When Na3AgCl3Br (space group Pm-3m, no. 221) is calculated with PET-MAD-S 1.6 (machine-learned potential), the average volume per atom is 22.9 A^3/atom. We ran optPBE-vdW on TiSn3S3Se5 (space group P3m1, no. 156) ([1-100] axis strained uniaxially by -0.8%) and found that its average volume per atom is 25.4 A^3/atom. When Y3Co2Zn (space group P4/mmm, no. 123) is calculated with HSE06 hybrid DFT, the average volume per atom is 21.5 A^3/atom. When Mg2PN3 (space group Cmc21) (-1% uniaxial strain along [001]) is calculated with r²SCAN+D3(BJ), the average volume per atom is 10.6 A^3/atom. Measurements on unstrained Mg2PN3 (Cmc21) find a volume of 10.87 Å³/atom (diffraction). When B1 sodium hydride is calculated with PET-OMAD-S (machine-learned potential), the average volume per atom is 13.8 A^3/atom. Experiment gives it a volume of 14.53 Å³/atom (diffraction). We ran PBE0 on KNaAg2C4N4 (space group P2/m, no. 10) (at 2 gigapascals) and found that its average volume per atom is 18.1 A^3/atom. When GeSi2C2Sn (space group I-4m2, no. 119) is calculated with PET-OMat-S (machine-learned potential), the average volume per atom is 15.7 A^3/atom. When TiRuNiAl (space group P4mm, no. 99) is calculated with r2SCAN meta-GGA, the average volume per atom is 13.3 A^3/atom.